Simulation summary

| Formula | Space group | System | Method | Remark | Result | experiment |
|---|---|---|---|---|---|---|
| Bi₂SSe₂ | #12 | at 0.5 GPa | r2SCAN+D3(BJ) | - | cell parameter a 14.41 Å; cell parameter along the b axis 4.066 Å; unit-cell parameter c 9.795 Å; density ρ 7.090 g cm⁻³; mean nearest-neighbour (NN) spacing 2.734 Å; avg. 1NN shell distance (Bi site) 2.851 Å | - |
| A15 SnV₃ | - | - | r²SCAN | - | cell parameter a 4.935 Å; density ρ 7.505 g cm⁻³; mean nearest-neighbour (NN) spacing 2.540 Å | a = 4.96 Å (beta-W type, polycrystal, X-ray diffraction) |
| CuLi₇ | #65 | - | r²SCAN | doubtful | cell parameter a 7.656 Å; cell parameter along the b axis 12.93 Å; unit-cell parameter c 2.946 Å | - |
| CaF₆Tc | #148 | (0001) in-plane biaxial strain of -3% | GGA-PBEsol | - | cell parameter a 5.705 Å | - |
| GaMg₂ | #190 | - | r²SCAN | - | cell parameter a 7.645 Å; unit-cell parameter c 6.981 Å; density ρ 3.337 g cm⁻³; mean nearest-neighbour (NN) spacing 2.813 Å; shortest distance between gallium and a neighbouring atom 2.728 Å | a = 7.87, c = 6.95 Å (hexagonal), density = 3.25 g/cm³ (single crystal, X-ray density) |
| BiLi₄Mn₃O₈ | #166 | - | PBE+U | - | cell parameter a 6.294 Å; unit-cell parameter c 15.01 Å | - |
| Bi₂CdK₂Rb₂ | #166 | - | r²SCAN | - | cell parameter a 6.308 Å; unit-cell parameter c 30.10 Å; density ρ 3.744 g cm⁻³; mean nearest-neighbour (NN) spacing 3.284 Å; shortest Cd–neighbor distance in the first coordination shell 2.743 Å; distance from cadmium to the furthest atom in its first coordination sphere 2.743 Å | - |
| TaCo3 | P63/mmc | - | r²SCAN | - | cell parameter a 5.114 Å; unit-cell parameter c 4.115 Å; density ρ 12.74 g cm⁻³; mean nearest-neighbour (NN) spacing 2.456 Å | TaCo3 (α, Cu3Au type, Pm-3m): density = 12.25 g/cm³ (X-ray density, metastable phase, X-ray diffraction) |
| Al₂Au₆Cu | #12 | (001) in-plane biaxial strain of +2.4% | r²SCAN | - | cell parameter a 10.48 Å; cell parameter along the b axis 4.835 Å; density ρ 14.39 g cm⁻³; mean nearest-neighbour (NN) spacing 2.615 Å; shortest Al–neighbor distance in the first coordination shell 2.567 Å; distance from aluminum to the furthest atom in its first coordination sphere 3.247 Å | - |
| Al₃BNP₃ | #8 | (010) in-plane biaxial strain of -1% | r²SCAN | - | cell parameter a 11.56 Å; cell parameter along the b axis 3.524 Å; unit-cell parameter c 6.110 Å; density ρ 2.684 g cm⁻³; mean nearest-neighbour (NN) spacing 1.977 Å; shortest B–neighbor distance in the first coordination shell 1.607 Å | - |
| titanium monoboride (TiB) | #62 | (010) in-plane biaxial strain of +2.4% | r²SCAN | - | cell parameter a 6.251 Å; cell parameter along the b axis 3.030 Å; unit-cell parameter c 4.665 Å; density ρ 4.412 g cm⁻³; mean nearest-neighbour (NN) spacing 2.089 Å; shortest Ti–neighbor distance in the first coordination shell 2.378 Å | TiB (Pnma): a = 6.12, b = 3.06, c = 4.56 Å (diffraction, on the paper's own axes); unstrained TiB (Pnma): density = 4.5 g/cm³ |
| KSnTe2 | I4/mcm | - | r²SCAN | - | cell parameter a 8.689 Å; unit-cell parameter c 7.507 Å; density ρ 4.840 g cm⁻³; mean nearest-neighbour (NN) spacing 3.130 Å | - |